Simulation summary

GePt2S4Se2 (space group P3m1)
functional: r2SCAN+rVV10
volume per atom: 20.3 Å3/atom

Y2LuScS6 (space group C2/m)
functional: HSE06
computed band-gap energy: 1.40 eV

ZnTe (space group P6_422), biaxially strained by -1.2% in the (11-20) plane
functional: HLE17
computed smallest valence-to-conduction band gap at the same k-point: 0.873 eV
measured: unstrained ZnTe (sphalerite, F-43m): band gap 2.25 eV (at Γ)

InNi2 (space group Fd-3m)
functional: PBEsol+DMFT
computed band-gap energy: 0.00 eV

ordered Cd0.5Zn0.5S0.25Se0.75 (space group R3m)
functional: PET-OMAD-S (machine-learned potential)
isotropic shear modulus μ (Hill approximation): 20.37 GPa
E_VRH: 54.61 GPa
C11: 85.39 GPa
C12: 40.71 GPa
C13: 39.05 GPa
C33: 107.3 GPa

Co5Mn (space group Cmmm)
functional: PET-OMat-S (machine-learned potential)
incompressibility: 119 GPa

Fe3Al (space group Fm-3m)
functional: PBEsol+SOC
DOS within ~0.2 eV of E_F: 0.889 states/eV per atom
largest atomic spin magnetic moment: 2.305 Bohr magnetons
max. abs. orbital moment on a single atom: 0.060 Bohr magnetons
measured: ordered moment 1.5 μB (for Fe)

anti-CdI2-type Ti2O
functional: WC
volume per atom: 12.0 Å3/atom

C4H6N2Te2Ge (space group Pmmn), at 3 GPa
functional: r2SCAN+D3(BJ)
remark: without LO-TO splitting
highest optical phonon frequency at Γ: 3171 cm-1

K2RbFrCl4 (space group P2/m), using the CsRbK2Cl4 cell parameters
functional: PBEsol
computed smallest valence-to-conduction band gap at the same k-point: 4.684 eV

AlCoRuTi (space group Pmmm)
functional: PBEsol+SOC
computed band-gap energy: 0.00 eV

C6H10N2O4 (space group Ibam), 8 GPa
functional: r2SCAN+D3(BJ)
electron band mass: 2.20 m0

PtFeSe4 (space group P2_1/c)
functional: HSE06
remark: doubtful: it relaxed to a cell whose proportions differ from the given one's by over 8%
computed smallest valence-to-conduction band gap at the same k-point: 0.596 eV

Bi3Ga3Au4 (space group P3m1), using the Au4Ga3Sb3 cell parameters
functional: WC
computed band-gap energy: 0.00 eV

In5N2Sb3 (space group Imm2)
functional: r2SCAN
crystallographic density D_x: 6.816 g/cm³
⟨d_NN⟩: 2.488 Å
lattice parameter a: 3.328 Å
lattice parameter b: 24.43 Å
unit cell dimension c: 5.798 Å
mean distance between the antimony site and the 4 closest atoms: 3.073 Å

SnTl3Ag2Zr2 (space group Fmmm)
functional: rMS-RPBEl
computed band-gap energy: 0.00 eV

Cr8Ru (space group I4/mmm)
functional: PBEsol
enthalpy of formation: 0.05 eV per atom

LiPt2 (space group Fd-3m)
functional: r2SCAN
crystallographic density D_x: 13.12 g/cm³
⟨d_NN⟩: 2.759 Å
lattice parameter a: 7.380 Å
mean distance between the lithium site and the 16 closest atoms: 3.094 Å
measured: a = 7.6 Å (diffraction)

Cd3Au4Nb2 (space group P-3m1), using the Zr2Au4Cd3 cell parameters
functional: PET-MAD-S 1.6 (machine-learned potential)
incompressibility: 89 GPa

GaNbO4 (space group C2/m), -0.75% uniaxial strain along [100]
functional: r2SCAN
computed smallest valence-to-conduction band gap at the same k-point: 4.301 eV

PdRb2H6 (space group Fm-3m)
functional: r2SCAN
enthalpy of formation: -0.29 eV per atom

TiSnPtS6 (space group P3m1)
functional: r2SCAN+rVV10
directional harmonic mean hole mass ⟨1/m_h*⟩⁻¹: 1.413 m0

wurtz-stannite CdCu2SiS4
functional: HSE12
strong-absorption onset (α = 10 μm⁻¹): 4.205 eV
reflectivity R(λ = 589 nm): 18.59 %
refractive index at a wavelength of 589 nm: 2.516
Im(ñ) at 589 nm: 0.000
refractive index at a wavelength of 193 nm: 2.719
Im(ñ) at 193 nm: 1.189

HgBaSb2 (space group P4/nmm)
functional: r2SCAN+rVV10
remark: doubtful: it includes the strain energy of another functional's geometry
enthalpy of formation: -0.64 eV per atom

cubic PbHfO3 (space group Pm-3m)
functional: G0W0+BSE
remark: doubtful: the result may have an error that comes from the set-up or the analysis
reflectivity R(λ = 589 nm): 22.97 %
refractive index at a wavelength of 589 nm: 2.841

TiOsPb (space group Cmcm)
functional: PET-OMat-S (machine-learned potential)
enthalpy of formation: 0.33 eV per atom

CS2 (space group P4_2/mnm)
functional: HSE06+D3
volume per atom: 31.0 Å3/atom

InHO (space group P-1)
functional: PBEsol+D3
remark: doubtful: it includes the strain energy of another functional's geometry
enthalpy of formation: -0.77 eV per atom

wolframite-type VInO4
functional: PBEsol
directional harmonic mean hole mass ⟨1/m_h*⟩⁻¹: 1.130 m0

Sb2Te3 (space group P-3m1)
functional: r2SCAN+D3(BJ)
volume per atom: 33.3 Å3/atom
measured: Sb2Te3 (R-3m): volume 31.24 Å³/atom (diffraction)

AlAgTe2 (space group Amm2)
functional: SevenNet-l3i5 (machine-learned potential)
volume per atom: 31.9 Å3/atom
measured: AlAgTe2 (I-42d): volume 29.31 Å³/atom (diffraction)

wurtzite LiBr, 4.5 GPa
functional: PBEsol
directional harmonic mean hole mass ⟨1/m_h*⟩⁻¹: 0.871 m0